At the rev-vdW-DF2 level, an As dopant on a vanadium site in D022 VAl<sub>3</sub> (substituted fraction x = 1/9) shows a density of states within about 0.4 eV of the Fermi level of 0.355 states/eV per atom.
At the DFT (r2SCAN) level, the (11-20) face of KNaHg<sub>2</sub>Br<sub>6</sub> (R-3) (14.2 Å slab) (remark: doubtful: the cells may differ in a second way, such as a distortion that only some of them made, so their differences needn't come from the stated change) shows a surface energy of 0.09 J/m².
According to rev-vdW-DF2, P substituting for Sb in Ga4N2AsSb (P-4m2) (1 in 4) (remark: doubtful: it includes the strain energy of another functional's geometry) has a substitution energy of -0.95 eV.
At the DFT-PBEsol level, La<sub>6</sub>GeTe<sub>3</sub>S<sub>2</sub> (C2/m) shows an elastic Debye temperature of 252.5 K.
At the MS-B86bl level, the (1 1 1) face of L12 AgCu<sub>3</sub> (Pm-3m) (6.4 Å slab) shows a work function of 4.62 eV.
According to r2SCAN+D4+SOC, the (100) surface of BaCuSF (P4/nmm) (16.1 Å film) has an ionization potential of 3.37 eV.
At the DFT-PBEsol level, AuSn<sub>5</sub>P<sub>4</sub> (I4/mmm) shows a bulk modulus of 83 GPa.
At the DFT (r2SCAN) level, an ultrathin sheet of Zr<sub>2</sub>S<sub>3</sub>Se (Pmn2<sub>1</sub>) (1-layer) shows an ionization potential of 6.43 eV. In the lab, ZrS1.5Se0.5 (alloy, P-3m1) shows an ionisation energy of 6.74 eV ((001) face, photoemission threshold).
At the AM05 level, Sn<sub>6</sub>Te<sub>2</sub>Se<sub>3</sub> (C2) shows a density of states within about 0.4 eV of the Fermi level of 0.387 states/eV per atom.
At the hybrid DFT (HSE06) level, Y<sub>2</sub>NiF<sub>8</sub> (C2/m) shows an energy of formation of -3.80 eV per atom.
At the HSE06+D3 level, Ca<sub>6</sub>S<sub>2</sub>OCl<sub>6</sub> (P-31m) shows a density of 2.390 g/cm³, a mean distance to the nearest neighbour of 2.672 Å, a lattice constant a of 6.857 Å, a lattice constant c of 9.099 Å, a mean distance from S to its 6 nearest neighbours of 2.812 Å and a mean distance from O to its 6 nearest neighbours of 2.626 Å.
At the HSE12s level, the (1 0 0) face of CaCu<sub>2</sub>GeSe<sub>4</sub> (I-42m) (15.2 Å slab) shows a calculated band gap of 1.95 eV.